First-principles data

1. triclinic LiV4O5F7 [No. 1]: r2SCAN+U volume 11 Å³/atom
2. Ge5Se4S [R3m]: r2SCAN+rVV10 volume 22 Å³/atom
3. hexagonal BaZnGe [No. 194], spin-restricted: r2SCAN meta-GGA volume 28 Å³/atom; vs measured: BaZnGe (P63/mmc): volume = 27.68 Å³/atom (diffraction)
4. rhombohedral YBiTe3 [No. 160]: r2SCAN+rVV10 volume 35 Å³/atom
5. BaAuO2 [C2/m]: r2SCAN meta-GGA volume 18 Å³/atom
6. cubic Ti6Ni7Al16 [No. 225]: r2SCAN meta-GGA volume 14 Å³/atom
7. rhombohedral Nb3O [No. 167]: r2SCAN meta-GGA volume 15 Å³/atom
8. Ag2BeSiSe4 [I-4]: r2SCAN meta-GGA volume 22 Å³/atom
9. FeRh5Al6 [P-3m1]: r2SCAN meta-GGA volume 13 Å³/atom
10. trigonal Mg2ZnAs2 [No. 156]: r2SCAN+rVV10 volume 20 Å³/atom
11. tetragonal MgHgCd2S4 [No. 121]: r2SCAN+rVV10 volume 24 Å³/atom
12. cubic perovskite CaNbO3 [No. 221]: r2SCAN meta-GGA volume 13 Å³/atom